{"compound": "Cd2Zn4Se3Te3", "space_group": "P3m1", "method": "PBE0", "computed minimum direct band gap [eV]": 1.573}
{"compound": "CdHgS2", "space_group": "P-4m2", "system": "superlattice, 3/3 stacking", "method": "PET-MAD-S 1.6 (machine-learned potential)", "isotropic average of the lattice thermal conductivity tensor at 300 K [W/m·K]": 0.953, "phonon thermal conductivity κph in the plane normal to c at 300 K [W/m·K]": 1.123, "c-axis κ_lat at 300 K [W/m·K]": 0.611, "lattice thermal conductivity (κxx + κyy + κzz)/3 at 300 K with one isotope per element [W/m·K]": 0.963}
{"compound": "NaScIn2Cl6", "space_group": "R3", "method": "PET-MAD-S 1.6 (machine-learned potential)", "remark": "without LO-TO splitting", "highest-frequency Γ mode without LO–TO splitting [1/cm]": 289}
{"compound": "Hf2ZrS3Te3", "space_group": "P3m1", "method": "r2SCAN+rVV10", "lowest ω_opt(Γ) (< 0 if imaginary) [1/cm]": 17.63}
{"compound": "B2AsSb", "space_group": "R3m", "system": "using the B2PSb cell parameters", "method": "PBEsol", "computed VBM–CBM gap [eV]": 0.44}
{"compound": "MnAu3S4", "space_group": "I-42m", "method": "MACE-MPA-0 (machine-learned potential)", "remark": "doubtful: it relaxed to a cell whose proportions differ from the given one's by over 8%", "maximum phonon frequency at Γ (simulation cell) [1/cm]": 260.9}
{"compound": "Zn2SnSiSb4", "space_group": "I-4", "method": "PBEsol", "c44 [GPa]": 35.78, "maximum phonon frequency at Γ (simulation cell) [1/cm]": 323.0, "Poisson's ratio (Voigt–Reuss–Hill average)": 0.272, "vL (polycrystal) [km/s]": 4.019, "transverse acoustic velocity vT in polycrystalline form [km/s]": 2.248, "Debye temperature from elastic constants [K]": 242.5}
{"compound": "In2Al2GaSb4As", "space_group": "Imm2", "method": "SevenNet-l3i5 (machine-learned potential)", "remark": "without LO-TO splitting", "highest-frequency Γ mode without LO–TO splitting [1/cm]": 282}
{"compound": "BeZnSi2SbP3", "space_group": "P1", "method": "PBEsol", "average bond length from Sb to its 4 closest atoms [Å]": 2.499}
{"compound": "Pt2CuZn", "space_group": "Cmmm", "method": "PBEsol", "atomic volume [Å³/atom]": 13.6}
{"compound": "NbAu", "space_group": "Cmme", "method": "r2SCAN+SOC", "computed VBM–CBM gap [eV]": 0.00}
{"compound": "Al2CO", "space_group": "I-42d", "method": "PBEsol", "computed minimum direct band gap [eV]": 2.184}
{"compound": "Ba2IrO4", "space_group": "I4/mmm", "system": "uniaxially strained by -0.5% along [110]", "method": "PBEsol", "atomic volume [Å³/atom]": 14.9}
{"compound": "BaPt3Ag2", "space_group": "P6/mmm", "method": "HSE06", "remark": "without LO-TO splitting", "highest-frequency Γ mode without LO–TO splitting [1/cm]": 203}
{"compound": "YAgGa2Al", "space_group": "F222", "method": "vdW-DF3-opt2", "density of states within about 0.4 eV of the Fermi energy [states/eV per atom]": 0.237}
{"compound": "MoO3", "space_group": "Pnna", "measured": "MoO3 (Pnma): volume 12.69 Å³/atom (diffraction)", "method": "r2SCAN+SOC", "atomic volume [Å³/atom]": 13.7}